According to DFT (LDA), monoclinic AgGaSSe [C2/m] has a DOS within ~0.2 eV of EF of 0.613 states/eV per atom. At the DFT-PBEsol level, zincblende cupric oxide shows a DOS within ~0.2 eV of EF of 1.165 states/eV per atom and an average Fermi velocity of 2.841 10⁵ m/s. At the optB86b-vdW level, tetragonal SrAlGaGe2 [I-4m2] shows a DOS within ~0.2 eV of EF of 0.266 states/eV per atom. At the r²SCAN+SOC level, orthorhombic TiTaW2 [Pmmm] shows a DOS within ~0.2 eV of EF of 1.171 states/eV per atom and an average Fermi velocity of 4.374 10⁵ m/s. At the DFT-PBEsol level, ZrNi2Si2 [I4/mmm] (+1.5% uniaxial strain along [001]) shows a DOS within ~0.2 eV of EF of 0.635 states/eV per atom, an intraband plasma frequency ωp (isotropic average) of 5.125 eV, an ωp (basal plane) of 4.476 eV, a ħω_p,c of 6.223 eV, a directionally averaged resistivity–mean free path product of 9.704 10⁻¹⁶ Ω m² and a ρ0λ within the basal plane of 11.63 10⁻¹⁶ Ω m². According to DFT-PBEsol, SrYGa4 [I-4m2] has a DOS within ~0.2 eV of EF of 0.592 states/eV per atom, an isotropic shear modulus μ (Hill approximation) of 39.83 GPa, a Hill Young's modulus EH of 99.09 GPa, a C11 of 94.51 GPa, a C12 of 54.82 GPa and a C13 of 34.15 GPa. According to SOGGA, orthorhombic Pt4AuCuSn2 [Amm2] has a DOS within ~0.2 eV of EF of 0.364 states/eV per atom. At the DFT (LDA) level, rhombohedral B2NAs [R3m] shows a DOS within ~0.2 eV of EF of 0.059 states/eV per atom. According to DFT (r2SCAN), Cd4SnSe5 [I4/mmm] has a DOS within ~0.2 eV of EF of 0.136 states/eV per atom. At the DFT (r2SCAN) level, tetragonal YSc2InN [P4/mmm] shows a DOS within ~0.2 eV of EF of 0.473 states/eV per atom. According to DFT (r2SCAN), orthorhombic Mo2CoB2 [Immm] ((001) in-plane biaxial strain of +1%, no out-of-plane cell relaxation) has a DOS within ~0.2 eV of EF of 0.529 states/eV per atom, an E_strain of 4.894 meV per atom and an average of the two in-plane principal stresses (tension taken as positive) of 7.536 GPa. According to DFT (r2SCAN), NiSi2 [Fm-3m] (-2.25% biaxial strain in the (110) plane) has a DOS within ~0.2 eV of EF of 0.269 states/eV per atom, an average Fermi velocity of 6.416 10⁵ m/s, an intraband plasma frequency ωp (isotropic average) of 5.413 eV, a directionally averaged resistivity–mean free path product of 13.61 10⁻¹⁶ Ω m², an E_strain of 12.54 meV per atom and an average of the two in-plane principal stresses (tension taken as positive) of -6.568 GPa. Experiment gives unstrained NiSi2 (Fm-3m) a plasma energy of 4.6 eV. According to DFT (r2SCAN), rhombohedral Ti4CN3 [R-3m] has a DOS within ~0.2 eV of EF of 0.363 states/eV per atom. At the hybrid DFT (HSE06) level, tetragonal LaNiSb2 [P4/nmm] (-0.5% (110) biaxial strain) shows a DOS within ~0.2 eV of EF of 0.409 states/eV per atom, an E_strain of 0.489 meV per atom and an average of the two in-plane principal stresses (tension taken as positive) of -0.704 GPa. At the HSE12 level, Y2ZnIn [Amm2] shows a DOS within ~0.2 eV of EF of 0.481 states/eV per atom and an average Fermi velocity of 4.549 10⁵ m/s. According to HSEsol, Y2SnS [R-3m] has a DOS within ~0.2 eV of EF of 0.572 states/eV per atom, an average Fermi velocity of 4.505 10⁵ m/s, an isotropic shear modulus μ (Hill approximation) of 17.69 GPa, a Hill Young's modulus EH of 49.29 GPa, a C11 of 95.45 GPa and a C12 of 54.14 GPa. According to hybrid DFT (HSE06), hexagonal Mg3IrNi2In3 [P-62m] has a DOS within ~0.2 eV of EF of 0.310 states/eV per atom. According to DFT (r2SCAN), tetragonal CuAuZnPbSe4 [I-4] (keeping the CuAuZnGeSe4 lattice) has a DOS within ~0.2 eV of EF of 0.242 states/eV per atom. According to DFT-PBEsol, tetragonal Hf3Rh2Pt [P4/mmm] (remark: doubtful) has a DOS within ~0.2 eV of EF of 0.913 states/eV per atom. At the DFT (LDA) level, tetragonal Sb2O2Te [I4/mmm] shows a DOS within ~0.2 eV of EF of 0.107 states/eV per atom. According to vdW-DF-cx, rhombohedral Ta5W2 [R-3m] has a DOS within ~0.2 eV of EF of 0.981 states/eV per atom. At the DFT-PBEsol level, rhombohedral Au2Ag3 [R-3m] shows a DOS within ~0.2 eV of EF of 0.271 states/eV per atom, an isotropic shear modulus μ (Hill approximation) of 33.75 GPa, a Hill Young's modulus EH of 93.85 GPa, a C11 of 205.7 GPa, a C12 of 123.8 GPa and a C13 of 104.2 GPa. At the HISS level, CaPtSiGe2 [I4mm] (+1.2% biaxial strain in the (110) plane) shows a DOS within ~0.2 eV of EF of 0.238 states/eV per atom, an E_strain of 2.822 meV per atom and an average of the two in-plane principal stresses (tension taken as positive) of 2.012 GPa. According to DFT-PBEsol, CaTiGa [P4/nmm] (on the lattice of CaScGa) has a DOS within ~0.2 eV of EF of 0.677 states/eV per atom, an intraband plasma frequency ωp (isotropic average) of 2.293 eV, an ωp (basal plane) of 2.570 eV, a ħω_p,c of 1.603 eV, a directionally averaged resistivity–mean free path product of 27.47 10⁻¹⁶ Ω m² and a ρ0λ within the basal plane of 21.55 10⁻¹⁶ Ω m². According to HISS, tetragonal Y2HfP3 [I4/mmm] has a DOS within ~0.2 eV of EF of 0.208 states/eV per atom. According to MS0, monoclinic CaMn2Sb2 [P21/m] has a DOS within ~0.2 eV of EF of 0.470 states/eV per atom, an electron spin polarization in an energy window around EF of -1.52 % and a largest local magnetic moment (spin contribution) of 3.280 Bohr magnetons. Experiment gives CaMn2Sb2 (trigonal CaAl2Si2-type, P-3m1) an ordered moment of 2.8 μB (for Mn, neutron diffraction). At the hybrid DFT (HSE06) level, cubic AgGeSb [F-43m] (keeping the AgSnSb lattice) shows a DOS within ~0.2 eV of EF of 0.173 states/eV per atom and an average Fermi velocity of 5.658 10⁵ m/s. According to SG4, monoclinic Ag2Al [C2/m] has a DOS within ~0.2 eV of EF of 0.294 states/eV per atom. According to DFT-PBEsol, cubic perovskite strontium ferrate(IV) [Pm-3m] (+4.5% strain applied along the [001] axis) has a DOS within ~0.2 eV of EF of 0.224 states/eV per atom, an electron spin polarization in an energy window around EF of -29.37 %, a largest local magnetic moment (spin contribution) of 2.711 Bohr magnetons, an E_strain of 14.65 meV per atom and a uniaxial stress (tension positive) of 9.015 GPa. In the lab, unstrained SrFeO3 (cubic perovskite, Pm-3m) shows an ordered moment of 2.7 μB (for Fe, 77 K, stoichiometric, helical order). At the DFT-PBEsol level, rhombohedral CaScSe2 [R-3m] shows a DOS within ~0.2 eV of EF of 0.459 states/eV per atom, an average Fermi velocity of 4.888 10⁵ m/s, an isotropic shear modulus μ (Hill approximation) of 44.60 GPa, a Hill Young's modulus EH of 110.2 GPa, a C11 of 125.1 GPa and a C12 of 33.73 GPa. At the hybrid DFT (HSE06) level, orthorhombic Au3Si [Pmmm] shows a DOS within ~0.2 eV of EF of 0.266 states/eV per atom and an average Fermi velocity of 10.41 10⁵ m/s. At the hybrid DFT (HSE06) level, cubic LuCo4Au [F-43m] (remark: doubtful) shows a DOS within ~0.2 eV of EF of 0.457 states/eV per atom.